Calculated properties

r2SCAN run on vanadium hafnium molybdenum oxide (V2HfMoO8) [Cmm2], (010) slab, 10.0 Å film finished: work function Φ = 5.1 eV
N12-SX run on ordered Cd0.5Zn0.5S(110) slab [Pmn21], 3.4 Å film finished: E_vac − E_CBM = 2.9 eV
HISS+SOC run on titanium tantalum zinc carbide (TiTaZnC) [R3m] finished: mean density of states in a window of roughly ±0.2 eV centred on EF = 0.397 states/eV per atom, ⟨vF⟩ = 4.316 10⁵ m/s
HSE06 run on β′-MoO3 [P21/c], substitutional zirconium impurity at the molybdenum site (site 2 of 2), 1 in 8 (remark: doubtful: the cell isn't fully relaxed) finished: calculated widest gap in the density of states around EF = 2.093 eV, calculated energy separation between the highest filled and lowest empty states = 2.093 eV, M_tot per cell = 2 μB, largest local magnetic moment (spin contribution) = 0.829 μB [measured: undoped MoO3 (orthorhombic alpha-MoO3, Pnma): band gap = 3.2 eV]
optPBE-vdW run on V-Ru-Zn compound V2Ru3Zn [P4/mmm], substitutional gold impurity at the ruthenium site (next to 6 Ru and 8 V), 1 in 12 (remark: doubtful: it includes the strain energy of another functional's geometry) finished: substitutional energy = 1.1 eV
r2SCAN run on Y3Se2S2(001) slab [C2/m], 6.8 Å film finished: work function Φ = 3.7 eV
mBEEF run on Cd6SSe2Te3 [P-4m2], neutral Cd-on-Te antisite (site 1 of 2), 24-atom cell, from the pure elements (remark: doubtful: it includes the strain energy of another functional's geometry) finished: defect formation energy = 3.3 eV
HISS+SOC run on ZnSr2O2I2 [I4/mmm], 2D form, 1 layer finished: ionization energy = 6.7 eV